Computed values

Substitutional Ir on the Pd site in tetragonal Zr2Pd2InSb (I-42d) (1 in 8) was studied in DFT (r2SCAN), where its lattice parameter a equals 6.349 Å, its unit cell dimension c equals 12.78 Å, its mean dopant–neighbour distance over the 8 closest atoms equals 2.737 Å and its volumetric strain based on volume per atom equals 0.142 %.

Substitutional Zr on the Cu site in orthorhombic La2Cu2O5 (Pbam) (1 in 8) was studied in DFT (r2SCAN), where its lattice parameter a equals 5.578 Å, its b lattice parameter equals 10.47 Å, its unit cell dimension c equals 3.980 Å, its mean dopant–neighbour distance over the 4 closest atoms equals 2.049 Å and its volumetric strain based on volume per atom equals 4.509 %.

hexagonal Ti4C2SSe (P-6m2) was studied in DFT (r2SCAN), where its lattice parameter a equals 3.233 Å, its unit cell dimension c equals 11.43 Å, its calculated density equals 5.240 g/cm3, its ⟨dNN⟩ equals 2.265 Å and its minimum nearest-neighbour distance equals 2.162 Å.

Within DFT (r2SCAN), substitutional Pb on the Cr site in monoclinic Ca2CrTaO6 (C2/m) (1 in 4) (remark: not the ground state) is found to have a lattice parameter a of 9.616 Å, a b lattice parameter of 5.553 Å, a unit cell dimension c of 5.544 Å, a mean dopant–neighbour distance over the 6 closest atoms of 2.216 Å and a volumetric strain based on volume per atom of 4.414 %.

Within DFT (r2SCAN), substitutional B on the N site (site 2 of 2) in rhombohedral Ti7C3N4 (R-3m) (8.33% B) is found to have a lattice parameter a of 3.030 Å, a unit cell dimension c of 51.92 Å, a mean dopant–neighbour distance over the 6 closest atoms of 2.176 Å and a volumetric strain based on volume per atom of 0.824 %.

Within DFT (r2SCAN), Zr substituting for Ta in C15 TaV2 (Fd-3m) (1 in 8) is found to have a lattice parameter a of 7.137 Å, a mean dopant–neighbour distance over the 16 closest atoms of 3.029 Å and a volumetric strain based on volume per atom of 1.180 %.

Within DFT (r2SCAN), substitutional Pd on the Ni site in cubic MgIrNiGa (F-43m) (1 in 8) is found to have a lattice parameter a of 6.008 Å, a mean dopant–neighbour distance over the 8 closest atoms of 2.636 Å and a volumetric strain based on volume per atom of 0.957 %.

Substitutional P on the As site (next to 6 Hf) in trigonal Hf3ZrBi2As2 (P3m1) (1 in 8) was studied in DFT (r2SCAN), where its lattice parameter a equals 3.935 Å, its unit cell dimension c equals 13.40 Å, its mean dopant–neighbour distance over the 6 closest atoms equals 2.545 Å and its volumetric strain based on volume per atom equals -0.599 %.

Within DFT (r2SCAN), monoclinic LaY3Si4 (Cm) is found to have a lattice parameter a of 8.769 Å, a b lattice parameter of 12.85 Å, a unit cell dimension c of 6.839 Å, a calculated density of 4.710 g/cm3, a ⟨dNN⟩ of 2.735 Å and a conventional-cell β of 108.5 deg.

When Ga2Se3 (Cc) is measured, a = 6.661, b = 11.652, c = 6.649 Å (X-ray powder diffraction, on the paper's own axes). beta-Ga2Se3 (Cc) was studied in hybrid DFT (HSE06), where its lattice parameter a equals 6.745 Å, its b lattice parameter equals 11.87 Å and its unit cell dimension c equals 6.705 Å.

Within DFT (r2SCAN), substitutional O on the N site (site 1 of 3) in triclinic HfTi5N5 (P-1) (1 in 15) is found to have a lattice parameter a of 4.284 Å, a b lattice parameter of 5.271 Å, a unit cell dimension c of 6.068 Å, a mean dopant–neighbour distance over the 6 closest atoms of 2.231 Å and a volumetric strain based on volume per atom of 0.270 %.

Within DFT (r2SCAN), substitutional Be on the Mg site in gamma-Mg2GeO4 (1 in 8) is found to have a lattice parameter a of 8.224 Å and a volumetric strain based on volume per atom of -0.887 %.

Within DFT-PBEsol, monoclinic HgZn3S2Te2 (Cm) is found to have a lattice parameter a of 7.102 Å, a b lattice parameter of 4.108 Å, a unit cell dimension c of 13.85 Å, a calculated density of 5.977 g/cm3, a ⟨dNN⟩ of 2.453 Å and a mean nearest-neighbour (NN) distance of mercury for a coordination number of 4 of 2.743 Å.

Substitutional Cu on the Co site in monoclinic Mg2RuCoSb2 (C2/c) (1 in 4) was studied in DFT (r2SCAN), where its lattice parameter a equals 8.584 Å, its b lattice parameter equals 12.45 Å, its unit cell dimension c equals 6.029 Å, its mean dopant–neighbour distance over the 12 closest atoms equals 2.826 Å and its volumetric strain based on volume per atom equals 1.165 %.

Within DFT (r2SCAN), monoclinic CoNiSi2 (P21) is found to have a lattice parameter a of 4.411 Å, a b lattice parameter of 4.416 Å, a unit cell dimension c of 4.419 Å, a calculated density of 6.706 g/cm3, a ⟨dNN⟩ of 2.312 Å and a conventional-cell β of 90.25 deg.

Within DFT (r2SCAN), substitutional Ba on the Ca site (next to 6 Ge) in hexagonal CaInGe (P63/mmc) (1 in 12) is found to have a lattice parameter a of 4.480 Å, a unit cell dimension c of 17.81 Å, a mean dopant–neighbour distance over the 6 closest atoms of 3.290 Å and a volumetric strain based on volume per atom of 1.887 %.